formula & symmetry & case & theory & remark & result \\
\hline
Mg2W3N5 & #187 & element: N & r2SCAN, initial state alone & - & mean initial-state N 1s core-level binding energy 398.38 eV; largest initial-state N 1s core-level shift between any two sites 1.60 eV \\
VO[BO2F(OH)] & P-1 & (1-10) surface & r2SCAN+U+rVV10 & - & specific surface energy 0.24 J/m^2 \\
Sc2Co3Si & #194 & (10-11) facet & r²SCAN & - & specific surface energy 2.05 J/m^2 \\
RbY3(CN2)5 & #52 & - & HSE & - & theoretical bandgap 4.87 eV \\
Co18Au20Ge3 & #139 & - & r²SCAN & the magnetic order is undecided & total magnetic moment per atom 0.81 μB per atom \\
AgGa5Se8 & #1 & - & derived from HSE06, and from the study of doping limits (r2SCAN+rVV10, against HSE06's band edges) & - & Fermi energy range ΔE_F between the two doping limits 0.47 eV \\
KBa2Y(CN2)4 & #89 & - & an estimate of Ce³⁺'s light (PBEsol ΔSCF and a learned potential's force constants) & - & estimated Ce³⁺ Stokes shift 0.39 eV; estimated PL linewidth of each Ce(III) doublet component at T = 300 K 263 meV \\
Ti2IrIn & P4/nmm & - & GGA-PBEsol & - & total magnetic moment per atom 0.00 μB per atom \\
Ac2SiO4Te & #57 & - & r2SCAN+rVV10 & - & formation enthalpy -3.32 eV per atom \\
RbIr4Al3Sn & P4/nmm & - & r2SCAN+rVV10 & - & formation enthalpy -0.72 eV per atom \\
PdBe & #62 & - & r²SCAN & - & total magnetic moment per atom 0.00 μB per atom \\
Hg2Cd3ZnF12 & #25 & - & r2SCAN+rVV10 & - & formation enthalpy -2.22 eV per atom \\